Simulation summary

MgGeP2 [I-42d] | DD-RSH-CAM | computed energy band gap: 2.2 eV [experiment: MgGeP2 (sphalerite, F-43m): band gap 2.0 eV]
tetragonal Li2 Mg1 Si1 Te4 [I-42m], +2% uniaxial strain along [100] | PBEsol | computed energy band gap: 1.5 eV
rhombohedral Al1 In1 P2 [R3m], +3% biaxial strain in the (11-20) plane, other dimensions held | evGW0@r2SCAN | computed energy band gap: 1.9 eV [experiment: Al0.5In0.5P (alloy, F-43m): smallest direct gap 2.69 eV (film, 5 K)]
monoclinic Ag1 Co1 S1 Se1 [Cm] | B3PW91 | computed energy band gap: 1.2 eV
tetragonal Cu1 Ge1 In1 S4 [I-4] | HSE06 | computed energy band gap: 2.5 eV
orthorhombic Al5 Ta3 [Cmmm] | BEEF-vdW | computed energy band gap: 0.0 eV
monoclinic Hf1 V10 Zr1 [C2/m], +1.6% biaxial strain in the (001) plane | TM | computed energy band gap: 0.0 eV
CdAu2GeS2Se2 [C2] | r2SCAN | computed energy band gap: 1.4 eV
rhombohedral Ba1 Sn1 Te2 [R-3m] | evGW0@r2SCAN | computed energy band gap: 1.9 eV
tetragonal Cs1 Nb1 Rb2 Se4 [I-42m] | AM05 | computed energy band gap: 2.1 eV
monoclinic Ge3 Ru1 Si1 W1 [Cm] | HISS+SOC | computed energy band gap: 0.0 eV
hexagonal Cu1 Sn1 Zr1 [P-6m2] | HSE06 | computed energy band gap: 0.0 eV
hexagonal F2 I1 K1 [P6_3/mmc], -3% biaxial strain in the (10-10) plane | WC | computed energy band gap: 1.4 eV
HfTaNi4Si4 [Cmmm] | PBEsol+DMFT | computed energy band gap: 0.0 eV
cubic V2 W1 [Fd-3m] | mBEEF | computed energy band gap: 0.0 eV
BaCuScSe3 [P21/m] | HSEsol | computed energy band gap: 1.1 eV
tetragonal As1 Ca1 Ni2 Si1 [I4mm] | HSE06 | computed energy band gap: 0.0 eV
rhombohedral C2 Ge1 Si1 [R3m] | r2SCAN50 | computed energy band gap: 3.4 eV
Mg3ZnO4 [P-6m2], +1% uniaxial strain along [11-20] | r2SCANh | computed energy band gap: 3.9 eV
MoCu2Al [Cmmm] | HSEsol+SOC | computed energy band gap: 0.0 eV
In5PN2Sb2 [C2/m] | HSE06 | computed energy band gap: 0.0 eV
tetragonal As1 In1 O8 Sb1 Y1 [I-4m2] | PBEsol | computed energy band gap: 1.7 eV
monoclinic B1 Ba1 K1 O3 [C2/m] | HSE06 | computed energy band gap: 5.2 eV
orthorhombic Bi2SiO5 [Cmc2_1], -1.5% biaxial strain in the (100) plane | revTPSS | computed energy band gap: 3.0 eV
monoclinic Se1 Te7 W4 [Cm], -1.6% uniaxial strain along [001] | AK13 | computed energy band gap: 1.0 eV
tetragonal Au2 Ba1 In2 [I4/mmm] | r2SCAN+SOC | computed energy band gap: 0.0 eV
orthorhombic Co4 Ge4 Hf1 Zr1 [Cmmm] | LAK | computed energy band gap: 0.0 eV
monoclinic As2 Na1 O7 Y1 [C2], -1% uniaxial strain along [100] | LDA | computed energy band gap: 3.8 eV
orthorhombic Ga1 Mg2 Si1 [Amm2] | r2SCAN | computed energy band gap: 0.0 eV
tetragonal K1 Se2 Tl1 [I4/mcm] | LDA | computed energy band gap: 1.0 eV
MgCdZn2S4 [P-42m] | HISS | computed energy band gap: 3.7 eV
tetragonal Mg2 Se1 Te1 [I-42d], +1.5% biaxial strain in the (100) plane, other dimensions held | r2SCAN | computed energy band gap: 2.9 eV